Simulation summary

DFT-r2SCAN run on rhombohedral TaMo6 in R-3m, (0001) in-plane biaxial strain of -2% finished: near-Fermi-level density of states (DOS, window half-width ≈ 0.2 eV) = 0.460 states/eV per atom, energy relative to the unstrained structure = 16.40 meV atom⁻¹, average in-plane stress (σxx + σyy)/2 (tensile > 0) = -8.320 GPa
DFT-PBEsol run on Nb3VSn2 in Amm2, on the lattice of HfNb3Sn2 finished: near-Fermi-level density of states (DOS, window half-width ≈ 0.2 eV) = 0.587 states/eV per atom
optB88-vdW run on hexagonal NbIrGe in P-6m2 finished: near-Fermi-level density of states (DOS, window half-width ≈ 0.2 eV) = 0.328 states/eV per atom, average vF = 4.201 10⁵ m/s
TASK run on tetragonal Mo2AlSb3 in P-4m2 finished: near-Fermi-level density of states (DOS, window half-width ≈ 0.2 eV) = 0.334 states/eV per atom, spin polarisation near the Fermi level = 49.47 %, largest local magnetic moment (spin contribution) = 0.889 Bohr magnetons
optPBE-vdW run on tetragonal BaNi2P2 in I4/mmm, at a pressure of 4.5 GPa finished: near-Fermi-level density of states (DOS, window half-width ≈ 0.2 eV) = 0.745 states/eV per atom
DFT-PBEsol run on cubic MnCoNiSn in F-43m, at the lattice parameters of MnCoNiAl finished: near-Fermi-level density of states (DOS, window half-width ≈ 0.2 eV) = 0.851 states/eV per atom, average vF = 3.268 10⁵ m/s, spin polarisation near the Fermi level = -42.48 %, largest local magnetic moment (spin contribution) = 3.078 Bohr magnetons
DFT-r2SCAN run on orthorhombic NiAg5 in Cmmm finished: near-Fermi-level density of states (DOS, window half-width ≈ 0.2 eV) = 0.357 states/eV per atom
DFT-HSE06 run on tetragonal LaPdSiN in P4/nmm finished: near-Fermi-level density of states (DOS, window half-width ≈ 0.2 eV) = 0.294 states/eV per atom
rev-vdW-DF2 run on monoclinic PbSiC in Cm finished: near-Fermi-level density of states (DOS, window half-width ≈ 0.2 eV) = 0.321 states/eV per atom
rMS-RPBEl run on orthorhombic CaYAg2Ga4 in Amm2 finished: near-Fermi-level density of states (DOS, window half-width ≈ 0.2 eV) = 0.304 states/eV per atom
vdW-DF2 run on Nb (niobium), [001] axis strained uniaxially by +1.5% finished: near-Fermi-level density of states (DOS, window half-width ≈ 0.2 eV) = 1.726 states/eV per atom, average vF = 4.998 10⁵ m/s, Drude ħω_p (rms average over x, y and z) = 8.568 eV, intraband plasma frequency ωp (E ∥ ab) = 8.613 eV, Drude ħω_p (c-axis component) = 8.477 eV, ⟨ρλ⟩ (orientational average) = 4.122 10⁻¹⁶ Ω m² [expt.: unstrained Nb (Im-3m): plasma energy 7.21 eV (from infrared Drude fit, optical), plasma energy 7.91 eV (from infrared Drude fit, optical), product of resistivity and mean free path 3.72 10⁻¹⁶ Ω m² (the material constant of Mayadas et al.)]
AM05 run on SrNiGaGe2 in I4mm finished: near-Fermi-level density of states (DOS, window half-width ≈ 0.2 eV) = 0.320 states/eV per atom